Simulation summary

Compound  Symmetry  Case  Theory  Remark  top zone-centre optical mode [cm-1]  observed
indium monosulfide  C2/m, no. 12  +2% biaxial strain in the (010) plane  DFT-LDA  without LO-TO splitting  286  unstrained InS (Pnnm): highest zone-centre phonon = 317.6 cm⁻¹ (single crystal, 300 K, Raman scattering)